Calculated properties

orthorhombic VRh (Cmmm), uniaxial ε_[001] = +1.6%, ε_⊥ = 0 by DFT-HSE06 -> lowest zone-centre optic mode frequency (negative when imaginary) 151.5 cm⁻¹
antiperovskite Sr3SnO (Pm-3m) by OFR2 -> average volume per atom 26.7 A^3/atom
Fe7Ni (Im-3m) by DFT-r2SCAN -> lattice constant a 5.701 angstrom, calculated density 8.059 g/cm3, average nearest-neighbour interatomic distance 2.469 angstrom
cubic antiperovskite Ca3GeO (Pm-3m), at 4 GPa by MACE-MPA-0 (machine-learned potential) -> average volume per atom 20.6 A^3/atom; vs expt.: Ca3GeO (Pm-3m) at ambient pressure: volume 21.14 Å³/atom (diffraction)
monoclinic MgCd2HgSeTe3 (Cm) by DFT-HSE06 -> lattice constant a 16.84 angstrom, lattice parameter b 4.560 angstrom, lattice constant c 7.852 angstrom, calculated density 5.678 g/cm3, average nearest-neighbour interatomic distance 2.736 angstrom, β angle of the conventional unit cell 117.8 degrees
tetragonal Ca2TeO (P4/mmm) by DFT-PBEsol (remark: doubtful: the cell and its end members may not have kept one structure) -> E_mix (ref. CaO and CaTe, both Fm-3m) 685.6 meV/atom
hexagonal NaZnP (P-6m2) by PET-OMAD-S (machine-learned potential) -> B_0 44 GPa
scheelite YNbO4, under uniaxial strain of -1.5% in the [001] direction by r2SCAN+D3(BJ) -> average volume per atom 12.1 A^3/atom; vs expt.: unstrained YNbO4 (C2/c): volume 12.36 Å³/atom (diffraction)
orthorhombic W10CuAg (Immm) by OFR2 -> density of electronic states g(E) within roughly 0.4 eV on either side of the Fermi level 0.834 states/eV per atom
tetragonal AuAg2In (I-4m2) by DFT-r2SCAN -> average volume per atom 18.3 A^3/atom
TiPtSi (F-43m) by DFT-HSE06 -> calculated band gap 1.64 eV
trigonal RbNaTeCl6 (P312), under uniaxial strain of -2.4% in the [1-100] direction by PET-OMat-S (machine-learned potential) -> strain energy 0.602 meV/atom, stress along the uniaxial loading direction (positive for tension) -0.234 GPa